Computed values

Task: estimate the DFT-r2SCAN result for Bi<sub>3</sub>La<sub>3</sub>SbY (Amm2).
Answer: cell volume per atom 35 Å^3/atom

Task: estimate the DFT-PBEsol result for HfTiPt3 (Cmcm).
Answer: cell volume per atom 16 Å^3/atom

Q: What does rev-vdW-DF2 give for SnHg3S4 (P-43m)?
A: The cell volume per atom is 28 Å^3/atom.

Q: What does DFT-PBEsol give for Co<sub>2</sub>N (Pnnm)?
A: The cell volume per atom is 9 Å^3/atom.
Measurements on it find a volume of 9.52 Å³/atom (diffraction).

Task: estimate the DFT-PBEsol result for AgPt<sub>2</sub> (P2/m).
Answer: cell volume per atom 15 Å^3/atom

Task: estimate the MACE-MPA-0 (machine-learned potential) result for BaCoO<sub>2</sub> (P3<sub>1</sub>21).
Answer: cell volume per atom 17 Å^3/atom
Experiment gives BaCoO2 (P3121) a volume of 16.62 Å³/atom (diffraction).

Task: estimate the DFT-PBEsol result for Ag<sub>6</sub>AuCuSc<sub>4</sub> (I4mm).
Answer: cell volume per atom 18 Å^3/atom

Task: estimate the DFT-PBEsol result for Fe<sub>3</sub>Ge<sub>2</sub> (R-3m).
Answer: cell volume per atom 13 Å^3/atom